## Ge2SiSn (space group R3m, rhombohedral)
DFT (PBE) results
volume per atom: 25.8 Å^3/atom

## CIn2SV (space group P-6m2, hexagonal)
DFT-LDA results
magnetic moment per atom: 0.00 μB per atom

## As8Te9 (space group R-3m)
PBE+D3(BJ) results
volume per atom: 26.1 Å^3/atom

## GaAl2Sb2As (space group Cm)
SevenNet-l3i5 (machine-learned potential) results
bulk modulus B: 51 GPa

## Mg-Y-In compound Mg3Y2In3 (space group P-6m2, hexagonal)
PET-OMat-S (machine-learned potential) results
wavenumber of the lowest-lying optical phonon at the Brillouin zone centre (negative if imaginary): -113.6 1/cm

## GeSi3O8 (space group P3), -2.4% biaxial strain in the (0001) plane
AM05 results
volume per atom: 15.2 Å^3/atom

## Ag2Cu2OS (space group Cmm2), -1% uniaxial strain along [100]
DFT (PBE) results
hole conductivity effective mass (directional harmonic mean): 0.378 m_0
total energy per atom referenced to zero strain: 0.144 meV/atom
uniaxial stress (tension positive): -0.198 GPa

## strontium zirconium titanium oxide (Sr2ZrTiO6) (space group I4/m, tetragonal), +0.5% [001] uniaxial strain
DFT (PBEsol) results
low-frequency dielectric constant: 78.3

## niobium gallium carbide MAX phase (space group P6_3/mmc, hexagonal)
DFT (r2SCAN) results
enthalpy of formation: -0.64 eV per atom

## indium gallium oxide (InGaO3) (space group R3c, rhombohedral), biaxially strained by -3% in the (0001) plane
DFT (PBEsol) results
remark: without LO-TO splitting
maximum zone-center phonon frequency (no LO-TO splitting): 671 1/cm

## MgAgAs-type AuLuSn, +1.6% [001] uniaxial strain
PET-OMAD-S (machine-learned potential) results
total energy per atom referenced to zero strain: 1.660 meV/atom
uniaxial stress (tension positive): 1.405 GPa

## Ga5AlP6 (space group P31m)
DFT-LDA results
enthalpy of formation: -0.45 eV per atom

## Al4AsP3 (space group Pm, monoclinic)
PET-OMat-S (machine-learned potential) results
volume per atom: 21.5 Å^3/atom

## rock salt germanium selenide (space group Fm-3m, cubic)
hybrid DFT (HSE06) results
theoretical VBM–CBM gap: 0.20 eV
lab value: GeSe (orthorhombic): band gap 1.2 eV (approximate value)

## CsCl-type AuMg
DFT (r2SCAN) results
volume per atom: 17.4 Å^3/atom
lab value: volume 17.48 Å³/atom (diffraction)

## Ge3Si5 (space group Amm2, orthorhombic), biaxially strained by -2% in the (100) plane
DFT (PBE) results
total energy per atom referenced to zero strain: 10.01 meV/atom
mean biaxial stress (tension positive): -3.783 GPa

## SnSiO4 (space group Cmmm), +3% biaxial strain in the (001) plane, other dimensions held
rigid-ion Morse (force field) results
remark: without LO-TO splitting
maximum zone-center phonon frequency (no LO-TO splitting): 855 1/cm

## tantalum niobium oxide (TaNbO4) (space group Pmmm, orthorhombic), uniaxially strained by +2.4% along [010], zero transverse strain
vdW-DF-C09 results
electronic DOS in a window of about ±0.4 eV centered on the Fermi energy: 0.409 states/eV per atom

## gadolinium ruthenium germanide (GdRu2Ge2) (space group I4/mmm, tetragonal), biaxially strained by -0.5% in the (001) plane
SevenNet-0 (machine-learned potential) results
volume per atom: 18.2 Å^3/atom

## barium tin oxide (BaSnO2) (space group P4mm, tetragonal)
optB88-vdW results
remark: without LO-TO splitting
maximum zone-center phonon frequency (no LO-TO splitting): 291 1/cm

## silver gallium aluminum sulfide (Ag2GaAlS4) (space group I-4, tetragonal), biaxially strained by +0.8% in the (001) plane
DFT (PBE) results
theoretical smallest valence-to-conduction band gap at the same k-point: 1.476 eV

## tungsten zirconium silicide (W3Zr2Si4) (space group C2/m, monoclinic)
TPSS results
remark: doubtful: it includes the strain energy of another functional's geometry
enthalpy of formation: -0.07 eV per atom

## B2NP (space group P-6m2, hexagonal)
r²SCAN+rVV10 results
a: 2.909 Å
lattice parameter c: 7.192 Å
crystallographic density D_x: 2.099 g cm⁻³
mean nearest-neighbour distance: 1.679 Å

## TaCrP8 (space group C2), -1% biaxial strain in the (001) plane
DFT (r2SCAN) results
theoretical VBM–CBM gap: 0.00 eV